Computed values

HfNb2TiO8 (P2/m)
functional: vdW-DF2
density of states within about 0.4 eV of the Fermi level: 0.490 states/eV per atom
spin polarisation near the Fermi level: 33.85 %
largest spin moment on one atom: 0.570 μB

orthorhombic GaBAs$_2$ (Pmc2$_1$)
functional: GW (G0W0 from r²SCAN)
calculated band gap: 0.8 eV

trigonal SnTi$_3$C$_2$Se$_2$ (P3m1)
functional: r2SCAN
energy of formation: -0.7 eV per atom

trigonal CuAu$_2$In$_2$ (P-3m1)
functional: PET-OMat-S (machine-learned potential)
remark: without LO-TO splitting
top optical phonon: 155 cm⁻¹

monoclinic Gd$_2$Mn$_2$O$_7$ (C2/m)
functional: CHGNet 0.3.0 (machine-learned potential)
remark: doubtful: it relaxed to a cell whose proportions differ from the given one's by over 8%
lowest optical phonon at the zone centre (negative if imaginary): 68.37 cm⁻¹

monoclinic SnH$_2$F$_2$ (C2/c)
functional: r²SCAN+D3(BJ)
remark: doubtful
lattice constant a: 8.327 Å
lattice constant b: 4.438 Å
shortest distance from F to its first shell of neighbours: 2.091 Å
longest distance from F to its first shell of neighbours: 2.091 Å

monoclinic cadmium tin diarsenide (CdSnAs$_2$) (Cm)
functional: PET-MAD-S 1.6 (machine-learned potential)
energy of formation: -0.1 eV per atom
lab value: CdSnAs2 (I-42d): formation enthalpy -60.7 kJ/mol

monoclinic YLuCd$_2$P$_2$O$_2$ (P2/m)
functional: PBEsol
hole mass (harmonic mean over directions): 0.398 m_e
median energy of the optical transitions: 4.323 eV

monoclinic diarsenic triselenide (As$_2$Se$_3$) (C2/m), at a pressure of 1.5 GPa
functional: B3LYP
calculated band gap: 1.4 eV
lab value: As2Se3 (amorphous) at ambient pressure: optical gap 1.76 eV (298 K, Tauc gap)

dhcp palladium
functional: GFN1-xTB (tight binding)
volume: 16 Å³ per atom
lab value: Pd (Fm-3m): volume 14.75 Å³/atom (diffraction)

cubic Cs$_2$PdH$_6$ (Fm-3m), at the lattice parameters of Rb$_2$PdH$_6$
functional: r2SCAN
shear modulus (Hill average): 4.60 GPa
Young's modulus (Hill average): 13.04 GPa
elastic constant C11: 31.72 GPa
elastic constant C12: 23.59 GPa
elastic constant C44: 4.99 GPa

tetragonal MnNi$_5$Ga$_4$ (P4/mmm)
functional: r2SCAN
net moment: 0.5 μB per atom

rhombohedral C$_4$Cl$_3$CoO$_4$Ge (R3), at a pressure of 2 GPa
functional: optB88-vdW
remark: doubtful: the cell isn't fully relaxed
calculated smallest direct gap: 2.812 eV

orthorhombic Sn$_2$Ge$_3$Se$_2$Te$_3$ (Imm2), under uniaxial strain of -1.5% in the [001] direction
functional: HSE06
calculated smallest direct gap: 0.269 eV
energy relative to the unstrained cell: 0.601 meV/atom
uniaxial stress, positive in tension: -0.462 GPa

monoclinic Sr$_2$Pb$_4$I$_{11}$Br (Pm)
functional: rVV10
bulk modulus: 16 GPa

triclinic Ga$_4$SeS$_3$ (P1)
functional: BLYP
calculated band gap: 1.5 eV